Computed values

formula  space group  system  functional  remark  result  experiment
orthorhombic GeSi2O6  C222, no. 21  uniaxial strain ε = +0.5% along [100]  MACE-MPA-0 (machine-learned potential)  -  volume per atom 15 Å3/atom  -
dhcp La  P6_3/mmc, no. 194  P63/mmc starting geometry  GGA-PBEsol  -  Debye temperature from elastic constants 171.7 K  Debye temperature 150 K (compiled low-temperature limit)
CuGaS2  P3m1  -2% biaxial strain in the (0001) plane  r²SCAN  doubtful  DOS near EF (about ±0.2 eV) 0.039 states/eV per atom  -
orthorhombic TlY2CuS4  Cmcm, no. 63  -  GGA-PBEsol  without LO-TO splitting  maximum zone-center phonon frequency (no LO-TO splitting) 337 1/cm  -
tetragonal HfZr2N3  I4/mmm, no. 139  -  PET-OMat-S (machine-learned potential)  -  bulk elastic modulus 240 GPa  -
trigonal ZnSnN2  P3m1, no. 156  -  GGA-PBEsol  -  ΔHf 0.0 eV/atom  -
Zr2CSn MAX phase  P6_3/mmc, no. 194  -  PET-OMat-S (machine-learned potential)  -  volume per atom 18 Å3/atom  -
HfSSe  -  sheet  HSE  -  electron affinity (EA) 4.8 eV  -
A15 Ta3Au  Pm-3n, no. 223  (001) in-plane biaxial strain of +0.75%  EAM (force field)  -  volume per atom 19 Å3/atom  unstrained Ta3Au (Pm-3n): volume 17.78 Å³/atom (diffraction)
tetragonal CaZn2Ga2  P4/nmm, no. 129  -  SevenNet-l3i5 (machine-learned potential)  -  elastic stiffness constant C44 13.46 GPa  -
tetragonal Sr2HfNbO6  P4/mmm, no. 123  pressurized to 9 GPa  r²SCAN  -  relative change in volume ΔV/V0 -4.422 %  -
monoclinic PdPtCo2O4  C2/m, no. 12  [001] axis strained by +3%, remaining dimensions unchanged  GGA-PBE  doubtful  elastic strain energy 8.606 meV atom⁻¹  -
monoclinic Co2PtIrSi4  Pm, no. 6  constrained to the Co2PtNiSi4 lattice  SCAN  -  DOS near EF (about ±0.2 eV) 0.289 states/eV per atom  -
orthorhombic Ag3Zn3Sn2  Pmm2, no. 25  under +3.38% shear between [010] and [001]  GGA-PBE  -  DOS near EF (about ±0.2 eV) 0.326 states/eV per atom; elastic strain energy -0.094 meV atom⁻¹; τ_shear 0.041 GPa  -
tetragonal AgGeAs  P4_2/mmc, no. 131  -  PET-OMAD-S (machine-learned potential)  without LO-TO splitting  maximum zone-center phonon frequency (no LO-TO splitting) 284 1/cm  -
monoclinic PbZn3SeSTe2  Cm, no. 8  -  PET-OMat-S (machine-learned potential)  -  minimum optical phonon frequency ω_min at the Γ point (imaginary modes negative) 34.73 1/cm  -
Sn2STe  P4/mmm  on the lattice of Pb2STe  LAK  -  computed energy gap 0.0 eV  -
monoclinic NbMo2CrN4  P2/m, no. 10  (100) in-plane biaxial strain of +1.5%  GGA-PBE  -  volume per atom 10 Å3/atom  -
CuScAsCl  -  two-dimensional (2D) nanosheet  LDA (VWN)  -  DOS near EF (about ±0.2 eV) 0.940 states/eV per atom  -
Si3P4  P63/m  -  GGA-PBE  -  computed energy gap 0.0 eV  -
Ag3Cu3AlSn  Pm  +1.2% biaxial strain in the (001) plane  r²SCAN  -  lattice constant a 4.858 Å; cell length b 4.465 Å; cell length c 5.769 Å; density 8.758 g/cm3; average nearest-neighbour interatomic distance 2.669 Å; shortest Ag nearest-neighbour distance 2.721 Å  -
TiSn3S4Se4  C2/m  +2% biaxial strain in the (010) plane  r²SCAN  -  volume per atom 25 Å3/atom  -
rhombohedral As2Te2S  R3m, no. 160  -  SevenNet-l3i5+D3(BJ) (machine-learned potential)  without LO-TO splitting  maximum zone-center phonon frequency (no LO-TO splitting) 236 1/cm  -
trigonal Ga2NP  P3m1, no. 156  (0001) in-plane biaxial strain of -1.5%  GGA-PBEsol  -  lattice constant a 3.450 Å; cell length c 5.882 Å; density 5.051 g/cm3; average nearest-neighbour interatomic distance 2.053 Å; shortest N nearest-neighbour distance 1.953 Å; first-shell N bond distance (max.) 2.067 Å  -